DFT results

Na$_8$Si$_7$O$_{18}$ (R$\bar{3}$c, #167) by HSE06 -> theoretical band gap 6.53 eV
MgGa2GeN4 (I-42m) by DD-RSH-CAM with spin-orbit coupling -> theoretical band gap 3.90 eV
Zr$_6$N (P$\bar{3}$1m, #162) by r²SCAN -> unscreened plasma frequency ω$_p$ from the r²SCAN functional 2.47 eV, electrical resistivity of a square nanowire 8 nm wide at 300 K (r2SCAN) 100.4 μΩ cm, ρ$_{ph}$(77 K) from Ziman's formula with r2SCAN 13.98 μΩ cm, electron mean free time in the Drude model at 300 K 8.91 fs, r2SCAN relative temperature coefficient of the electron-phonon resistivity, d(ln ρ)/dT, at 300 K 0.364 % per K, resistivity anisotropy ρ$_{max}$/ρ$_{min}$ (r2SCAN) 1.24
lithium selenate (Li$_2$SeO$_4$) (P2$_1$/c, #14) by G0W0 with the Bethe-Salpeter equation (from r2SCAN) -> lowest G₀W₀-BSE excitation energy at Q = 0 3.97 eV, lowest singlet exciton binding energy based on G0W0 quasiparticle energies 1.11 eV
CdAlBiTe (R3m, #160) by Boltzmann equation in r2SCAN+rVV10 -> coherence fraction κ$_C$/(κ$_P$ + κ$_C$) at 300 K from r2SCAN BTE calculations 1.00 %, κ$_L$,max/κ$_L$,min at 300 K (r2SCAN, BTE) 1.13, lattice thermal conductivity along the least conductive direction at 300 K (BTE, r2SCAN) 5.76 W/m·K, mean phonon Γ/ω at 300 K (r2SCAN BTE) 1.10 %, average lattice thermal conductivity at 300 K from the Boltzmann transport equation with r2SCAN 6.25 W/m·K
Ti$_4$NiBi$_2$ (I4/mcm, #140), gap: HSE06, wavelength: 365, period: 100, width: 30, height: 150 by r2SCAN+rVV10, with independent particles -> refractive index n of the film at 365 nm 2.94, k (film, λ = 365 nm) 2.60
LaIn$_3$N$_4$ (Cm, #8) by r²SCAN -> E$_{form}$ -0.38 eV per atom
HgAsF$_4$ (P$\bar{1}$, #2) by r2SCAN+rVV10, harmonic -> softest optical mode frequency at the Γ point (r2SCAN, negative for an unstable mode) 41 cm⁻¹, largest vibrational wavenumber at the Brillouin-zone centre (r2SCAN, LO shift omitted) 645 cm⁻¹, lowest wavenumber of the cell-doubling phonons calculated with r2SCAN (negative if imaginary) 14 cm⁻¹, r2SCAN most negative phonon frequency (0 if no imaginary modes) 0 cm⁻¹, maximum phonon frequency (r2SCAN) 677 cm⁻¹, r2SCAN phonon frequency averaged over all modes 239 cm⁻¹
Tb$_3$Co$_2$Ge$_3$ (Cmcm, #63) by r²SCAN (remark: 4f moments left out) -> maximum local moment m$_{max}$ 1.33 Bohr magnetons, saturation magnetisation μ_0M_s 0.00 T, magnitude of the spin polarization at the Fermi level 0.00 %, lowest energy among non-FM spin configurations, referenced to FM -7 meV per magnetic atom
InAsSe (P$\bar{1}$, #2) by r2SCAN+rVV10 -> volume 27.4 Å³/atom
KZrVF$_7$ (Pnna, #52) by Boltzmann equation in r2SCAN+U -> relative contribution of phonon coherences to the lattice thermal conductivity at 300 K (BTE, r2SCAN+U) 55.12 %, mode-averaged phonon linewidth normalized by frequency at 300 K in r2SCAN with a Hubbard U correction 6.7 %
Bi2OSe2 (C2/m) by r2SCAN+rVV10 -> total magnetic moment per atom 0.00 μB/atom
LaGaBiSb (C222$_1$, #20) by r2SCAN+rVV10 -> bandwidth of hyperbolic dispersion 0.27 eV, chroma C* 2, CIELAB lightness 75, CIELAB red–green component 0.00, b* (yellowness/blueness) -2, minimum plasma frequency over polarization directions 0.82 eV
CaGd$_2$Te$_4$ (P2/m, #10) by HSE06 -> theoretical smallest valence-to-conduction band separation at the same k-point 1.29 eV, theoretical band gap including spin-orbit coupling 1.03 eV
La4Sn3 (I-43d) by HSE06 -> density 6.37 g/cm^3, energy above the lowest-energy combination of other phases -16 meV per atom
LiSc$_2$Mg$_8$ (C2/m, #12) by phonons alone in r2SCAN, at 300 K -> r2SCAN electron mean free path at 300 K, including any spin-orbit correction 7.6 nm, phonon-limited electrical resistivity at 300 K (r2SCAN, including any spin-orbit correction) 24.73 μΩ cm
Ba$_2$CePtO$_6$ (Fm$\bar{3}$m, #225) by r²SCAN -> volume 15.0 Å³/atom [experimental value: volume 14.86 Å³/atom (diffraction)]
Ba5Sb2O2 (Ima2), (101) surface by r2SCAN+rVV10 -> surface energy σ 0.63 J m-2
SmCuSb2 (P4/nmm), (111) surface by GGA-PBEsol -> surface energy σ 0.91 J m-2
Mg2TiIn4 (Cmmm) by PBEsol with the coupling to phonons -> Sommerfeld coefficient 18.11 mJ/(mol K²)
Y$_4$Ga$_2$O$_9$ (P2$_1$/c, #14) by Boltzmann equation in r2SCAN -> coherence fraction κ$_C$/(κ$_P$ + κ$_C$) at 300 K from r2SCAN BTE calculations 32.04 %, mean phonon Γ/ω at 300 K (r2SCAN BTE) 3.76 %
PbTaS$_2$ (P6$_3$/mmc, #194) by r2SCAN, from the Fermi surface -> mean free-carrier plasma frequency ω$_{pl}$ 4.47 eV
TlMn$_2$Cl$_6$ (P$\bar{3}$1m, #162), (10$\bar{1}$1) slab by r2SCAN+U+rVV10 (remark: perhaps lowered by a distortion) -> surface energy σ 0.36 J m-2
Sr$_2$P$_2$Se$_6$ (P2$_1$/c, #14), (10$\bar{2}$) slab by r2SCAN+rVV10 -> surface energy σ 0.39 J m-2